Computed values

According to DFT-HSE06, Ge2SSe (P21/c) (remark: doubtful: it includes the strain energy of another functional's geometry) has a formation energy of -0.2 eV per atom.
At the AM05 level, zinc replacing aluminum in AlV₃Zr₂ (R3̄m) (site fraction 1/4) shows a density of states within about 0.4 eV of the Fermi level of 1.512 states/eV per atom.
At the r2SCAN+D4 level, Sr2Ag2In (C2/c) shows a calculated band gap of 0.0 eV.
According to optPBE-vdW, indium replacing zinc in ZnCdSeTe (Pmn2₁) (site fraction 1/8) (remark: doubtful: it includes the strain energy of another functional's geometry) has a substitution energy of 0.9 eV.
At the DFT-PBEsol level, a neutral sodium vacancy in NbNa₃Se₄ (I4̄3m) (32-atom cell, chemical potentials of the pure elements) shows a formation energy of 2.6 eV.
At the DFT-PBEsol level, a (100)-oriented surface of PdYBC (P4/nmm) (9.3 Å thick) shows a surface energy of 2.0 J/m².
According to evGW0@PBEsol, AlCoTaLi (F4̄3m) has a calculated band gap of 0.9 eV.
According to DFT (LDA), SnSi₃S₆ (R3) has a volume of 20 Å³ per atom.
According to HSE06+D3(BJ), a 2D sheet of TiHf₂Te₆ (C2/m) (thickness 1 layer) has a calculated band gap of 0.0 eV.
According to DFT-HSE06, sodium replacing molybdenum in β-MoZnO₄ (site fraction 1/4) has a calculated gap between filled and empty levels of 0.196 eV, a net spin moment of the cell of 5 μB and a largest spin moment on one atom of 0.918 μB.
According to HSEsol, a thin (110)-oriented layer of AlMoTi₂ (t ≈ 14 Å, outermost Ti atoms replaced with W) has a work function of 5.2 eV.
At the DFT-HSE06 level, bromine replacing polonium in Al₂HgPo₄ (I4̄) (site fraction 1/20) (remark: doubtful: it includes the strain energy of another functional's geometry) shows a substitution energy of -0.3 eV.
According to DFT-r2SCAN, a (112̄0)-oriented surface of AlScY₂O₆ (R3̄) (10.9 Å thick) has a mean distance to the nearest neighbour of 1.974 Å, a distance between the film's outermost nuclei of 9.956 Å and a shortest distance between two atoms of 1.816 Å.
According to r2SCAN+D3(BJ)-ATM, GaIn₄As₄Sb (Cm) has a formation energy of -0.3 eV per atom.
At the DFT-PBEsol level, the (11-20) surface of BaPdAs (P-6m2) (10.8 Å film) shows a work function of 3.4 eV.
According to DFT-HSE06, a neutral scandium-on-platinum antisite defect (next to 1 Al, 5 Ga and 3 Sc) in AlGa₃Pt₂Sc₂ (Cm) (32-atom cell, chemical potentials of the pure elements) (remark: doubtful: it includes the strain energy of another functional's geometry) has a formation energy of 4.1 eV.
According to DFT-PBEsol, a (101)-oriented surface of PtCr (P4/mmm) (6.5 Å thick) (remark: not the ground state; doubtful) has a mean distance to the nearest neighbour of 2.590 Å, a distance between the film's outermost nuclei of 4.332 Å and a shortest distance between two atoms of 2.578 Å.
According to DFT-r2SCAN, HfZr2Fe (Cmc21) has a density of 8.811 g/cm³, a mean distance to the nearest neighbour of 2.567 Å, a lattice constant a of 3.251 Å, a lattice constant b of 10.91 Å, a lattice constant c of 8.856 Å and a mean distance from Zr to its 2 nearest neighbours of 2.585 Å.
At the DFT-r2SCAN level, a neutral Zr vacancy in Zr2TiGe2 (P4/mbm) (30-atom cell) shows a density of states within about 0.4 eV of the Fermi level of 0.797 states/eV per atom.
According to DFT-HSE06, a neutral barium-on-lanthanum antisite defect in Mn₂La₂BaO₇ (I4/mmm) (24-atom cell, chemical potentials of the pure elements) (remark: doubtful: it includes the strain energy of another functional's geometry) has a formation energy of 2.5 eV.
According to PET-OMat-S (machine-learned potential), Al₂MnGe (Cmcm) (remark: without LO-TO splitting) has a highest zone-center phonon frequency of 351 cm⁻¹.
At the DFT-HSE06 level, Mg2Cd3Te5 (R3m) shows a calculated smallest direct gap of 1.934 eV. When Cd0.6Mg0.4Te (alloy, F-43m) is measured, the band gap is 2.35 eV (film, 5 K).
At the PET-OMat-S (machine-learned potential) level, PtCs₂IClBr₂ (Pm) shows a bulk modulus of 8 GPa.
At the DFT-r2SCAN level, Ti₃Ni₄Ge₂Sn₂ (Immm) shows a density of states within about 0.4 eV of the Fermi level of 0.674 states/eV per atom.